First-principles data

We ran r²SCAN on Sr2FePdO6 in R-3 and found that its formation energy per atom is -1.92 eV/atom.

When the (001) surface of Hg2SeS in P-4m2 is calculated with r²SCAN, the surface energy σ is 0.16 J m-2.

Measurements on Sc3TlB (Pm-3m) find a volume of 18.47 Å³/atom (diffraction). We ran PBEsol on Sc3TlB in Pm-3m and found that its cell volume per atom is 19.9 A^3/atom.

We ran r2SCAN+rVV10 on BaZn(CN2)2 in Pbca and found that its theoretical density is 3.93 g/cm^3, its energy relative to the most stable decomposition products is -35 meV atom⁻¹ and its atomization energy per atom is 5.43 eV/atom.

We ran r²SCAN on Nb4GeC3 in P63/mmc and found that its cell volume per atom is 12.8 A^3/atom.

When CeCr(BO3)2 in R-3 is calculated with r2SCAN+U, the largest site-resolved magnetic moment is 2.47 μ_B, the saturation magnetization is 0.43 T and the energy gain of the FM state over the most stable alternative spin configuration is 2 meV per magnetic atom.

We ran r²SCAN on Pd6Ag3Sb in C2/m and found that its theoretical density is 11.20 g/cm^3, its energy relative to the most stable decomposition products is 4 meV atom⁻¹, its atomization energy per atom is 3.78 eV/atom and its DOS at the Fermi level is 0.33 per eV per atom.

When Na3Mn(CO3)(PO4) (P21/m) is measured, the volume is 12.04 Å³/atom (diffraction). When sidorenkite (sodium manganese carbonophosphate) is calculated with r2SCAN+U+rVV10, the cell volume per atom is 11.7 A^3/atom.

We ran r²SCAN on the (101) face of Ni2ZnP in Pnma (no spin) and found that its surface energy σ is 1.29 J m-2.

When the (10-14) surface of K2BrCl in R-3m is calculated with r2SCAN+rVV10, the surface energy σ is 0.20 J m-2.

When Y2AgHg in Fm-3m is calculated with r²SCAN, the net magnetization is 0.00 Bohr magnetons per atom.

We ran r²SCAN on a neutral vacant Sn site (Va_Sn) in ilmenite-type magnesium metastannate and found that its M_tot(with vacancy) − M_tot(pristine) is 0.00 μ_B.

When ordered V3Ge0.5Si0.5 in Pm-3 is calculated with r²SCAN, the formation energy per atom is -0.45 eV/atom.

When orthorhombic bismuth metasilicate in Cmc21 is calculated with r2SCANh, the computed smallest valence-to-conduction band separation at the same k-point is 4.04 eV, the theoretical density is 7.87 g/cm^3 and the energy relative to the most stable decomposition products is 14 meV atom⁻¹.

We ran r2SCAN+rVV10 on Sr2(CN2)F2 in Cmce and found that its K_0 is 76 GPa.

When Sr2Ga2F10·H2O in Cmce is calculated with r²SCAN, the formation energy per atom is -3.09 eV/atom.